Computed values

[PET-MAD (a learned potential that was trained on r²SCAN), at its own relaxed structure and not DFT's] D019 yttrium trialuminide [P6₃/mmc]: average volume per atom = 19.6 Å3/atom
[optB88-vdW] La₃S₄ (lanthanum sulfide) [I4̄3d]: average volume per atom = 23.9 Å3/atom [expt.: volume 23.76 Å³/atom (diffraction)]
[HSE06+D3] barium chromate(V) [R3̄m]: length of lattice vector a = 5.687 Å, cell length c = 21.141 Å [expt.: a = 5.73, c = 21.368 Å (hexagonal (rhombohedral) high-temperature phase, 200 K, hexagonal setting, neutron powder diffraction)]
[optB86b-vdW] Cs₂Hg₃S₄ (cesium mercury sulfide) [Ibam]: length of lattice vector a = 6.270 Å, lattice parameter b = 11.726 Å, cell length c = 14.323 Å [expt.: a = 6.278, b = 11.601, c = 14.431 Å (293 K, diffraction, on the paper's own axes)]
[r²SCAN+D3] KGaSnSe₄ (potassium gallium tin selenide) [I222]: calculated energy gap = 2.02 eV [expt.: KGaSnSe4 (γ, cubic, Pa-3): band gap 2.1 eV]
[BLYP] orthorhombic lanthanum gallate [Pnma] (remark: of the electrons alone, at long wavelengths): refractive index = 2.24, optical anisotropy Δn = 0.0253
[r²SCAN0] rhombohedral antimony telluride: Debye temperature = 148 K [expt.: Debye temperature 157 K]
[revPBE] rutile ZnF2 [P42/mnm] (remark: the highest of several in any direction): wavenumber of the LO mode at the zone centre = 443 1/cm
[BLYP] YIG (YIG): low-frequency dielectric constant = 31.3 [expt.: static permittivity 15.7 (garnet)]
[PBE+D3] Ti₂CS [P6₃/mmc]: formation enthalpy = -1.38 eV per atom
[DD-r²SCANH with spin-orbit coupling] RbPb₂Cl₅ (rubidium lead chloride) [P2₁/c], at the r2SCAN+rVV10 geometry: calculated direct band gap = 5.10 eV [expt.: band gap 4.83 eV (monoclinic)]
[BLYP] orthorhombic PtSi [Pnma]: formation enthalpy = -0.52 eV per atom [expt.: formation enthalpy -120 kJ/mol (298.15 K)]
[HSE] Na₂Ga₂GeS₆ [Fdd2], r2SCAN-optimized structure: calculated energy gap = 3.88 eV [expt.: band gap 3.1 eV (orthorhombic)]
[LAK, Reuss's bound, as under hydrostatic pressure] cadmium orthosilicate [Fddd]: bulk modulus = 120 GPa [expt.: bulk modulus 119.5 GPa (by diffraction, on a single crystal)]
[QSGW] CsYCdSe₃ (cesium yttrium cadmium selenide) [Cmcm], at the r2SCAN+rVV10 geometry: calculated direct band gap = 4.27 eV [expt.: optical gap 2.54 eV (for light along the 11.1 Å axis, at an unstated temperature, by optical absorption, on a single crystal)]
[RPBE] Sr2(VO)3(SeO3)5 [Pnma] (remark: it relaxed far from the starting structure): V spin moment = 0.68 μ_B